monoclinic AgAu₃Cu₂Sn₂ (Pm, monoclinic) was studied in PET-MAD-S 1.6 (machine-learned potential), where its enthalpy of formation equals 0.03 eV per atom. monoclinic ordered Hf₀.₅Zr₀.₅O₂ (Pc, monoclinic) (+2% uniaxial strain along [010]) was studied in PBE, where its cell length a equals 5.084 angstrom, its b equals 5.178 angstrom, its cell length c equals 5.268 angstrom, its ρ_calc equals 7.993 g/cm^3, its average nearest-neighbor distance ⟨d_NN⟩ equals 2.089 angstrom and its minimum distance from Zr to its nearest neighbors equals 2.051 angstrom. Within HSE06, trigonal NaGaO₂ (sodium gallate) (P3m1, trigonal) (on the lattice of CuGaO2) is found to have a computed E_gap of 1.88 eV. alpha-manganese telluride (P6₃/mmc, hexagonal) was studied in PET-OMat-S (machine-learned potential) (remark: doubtful: it relaxed to a cell whose proportions differ from the given one's by over 8%), where its volume per atom equals 23.3 A^3/atom. Measurements on it find a volume of 26.62 Å³/atom (diffraction). Within PET-OMat-S (machine-learned potential), rhombohedral Co₂IrNi (R3̄m, rhombohedral) (remark: not the ground state) is found to have a volume per atom of 12.1 A^3/atom. Within PET-OMat-S (machine-learned potential), In4AuAlAs5P (Cm) (remark: without LO-TO splitting) is found to have an ω_max(Γ) of 324 cm^-1. hcp Ag (P63/mmc) was studied in revPBE+D3(BJ), where its softest optical mode frequency at q = 0 (negative if unstable) equals 73.94 cm^-1. orthorhombic Ag₃Al₈Cu (C222, orthorhombic) (+1.6% biaxial strain in the (001) plane) was studied in PBE, where its volume per atom equals 17.4 A^3/atom. rhombohedral Ag₄LiSb₂ (R3̄m, rhombohedral) was studied in PET-MAD-S 1.6 (machine-learned potential), where its isotropic shear modulus μ (Hill approximation) equals 8.30 GPa, its E_VRH equals 23.46 GPa, its elastic stiffness c11 equals 92.24 GPa, its elastic stiffness c12 equals 55.74 GPa, its elastic stiffness c13 equals 23.41 GPa and its elastic stiffness c33 equals 51.72 GPa. Within PBE, GeSc2Se2Te2 (Imm2) (at 2 GPa) is found to have a cell length a of 5.587 angstrom, a b of 5.745 angstrom, a cell length c of 11.21 angstrom, a ρ_calc of 5.316 g/cm^3, an average nearest-neighbor distance ⟨d_NN⟩ of 2.699 angstrom and a minimum distance from Ge to its nearest neighbors of 2.616 angstrom. Within PET-OMAD-S+D3(BJ) (machine-learned potential), orthorhombic Ca₃P₄ (Fdd2, orthorhombic) (remark: without LO-TO splitting) is found to have an ω_max(Γ) of 443 cm^-1. Within SCAN, RbCuTiN2 (P-4m2) is found to have a m_e* of 0.44 mₑ. Within MACE-MPA-0 (machine-learned potential), hexagonal BaGe₂S₆Sr (P6̄m2, hexagonal) (remark: without LO-TO splitting) is found to have an ω_max(Γ) of 303 cm^-1. Within LDA, In6Al2P7As (P3m1) (remark: doubtful: it includes the strain energy of another functional's geometry) is found to have an enthalpy of formation of -0.28 eV per atom. B3V3N8 (P-6) (-1.5% uniaxial strain along [1-100]) was studied in PET-MAD-S 1.6 (machine-learned potential), where its energy difference ΔE with respect to the unstrained lattice equals 1.586 meV/atom and its longitudinal stress in uniaxial tension (+) or compression (−) equals -3.568 GPa. Within PBE+U, orthorhombic CaCoNdO₄ (Cmcm, orthorhombic) is found to have a volume per atom of 12.0 A^3/atom.